DFT results

At the DD-RSH-CAM level, CdZn<sub>6</sub>Se<sub>7</sub> [R3m, no. 160] ((0001) in-plane biaxial strain of -0.75%) shows a calculated E<sub>g</sub>^dir of 2.203 eV.
At the DD-RSH-CAM level, C<sub>10</sub>H<sub>10</sub>F<sub>6</sub>ClN<sub>2</sub>P [C2/m, no. 12] (+1.5% [100]/[010] shear strain) (remark: doubtful: the differences between the cells may be largely numerical noise or rounding) shows a calculated E<sub>g</sub>^dir of 7.641 eV.
Experimentally, PbO (P4/nmm) has a smallest direct gap of 2.84 eV (300 K, optical absorption). According to HSE06 hybrid DFT, massicot (PbO) has a calculated E<sub>g</sub>^dir of 3.235 eV.
At the DFT-LDA level, C<sub>2</sub>N<sub>2</sub>Te<sub>3</sub> [Pnma, no. 62] (P = 0.5 GPa) shows a calculated E<sub>g</sub>^dir of 1.215 eV.
At the HSE06+D3 level, Na<sub>2</sub>H<sub>16</sub>SO<sub>12</sub> [P-1, no. 2] ((001) in-plane biaxial strain of +1.5%) shows a calculated E<sub>g</sub>^dir of 7.086 eV.
According to DFT-LDA, SnBi<sub>2</sub>ZrO<sub>6</sub> [R3, no. 146] (+4.5% [0001]/[1-100] shear strain) has a calculated E<sub>g</sub>^dir of 1.971 eV.
According to RS-DDH, Ca<sub>2</sub>Sn<sub>3</sub>O<sub>8</sub> [C2/m, no. 12] has a calculated E<sub>g</sub>^dir of 5.446 eV.
According to HSE06 hybrid DFT, ordered Zn<sub>0.25</sub>Hg<sub>0.75</sub>Te [Amm2, no. 38] has a calculated E<sub>g</sub>^dir of 0.324 eV.
At the r2SCAN0 level, BaSc<sub>2</sub>HfO<sub>6</sub> [P4/mmm, no. 123] shows a calculated E<sub>g</sub>^dir of 3.898 eV.
According to B1WC, GaNbO<sub>4</sub> [C2/m, no. 12] has a calculated E<sub>g</sub>^dir of 5.305 eV.
At the CAM-B3LYP level, CdSnZn<sub>2</sub>Te<sub>4</sub> [I-4, no. 82] ((001) in-plane biaxial strain of +0.75%) shows a calculated E<sub>g</sub>^dir of 4.205 eV.
At the rSCAN level, a sheet of TiS<sub>2</sub> (constrained to the HfS<sub>2</sub> lattice) shows a calculated E<sub>g</sub>^dir of 0.865 eV.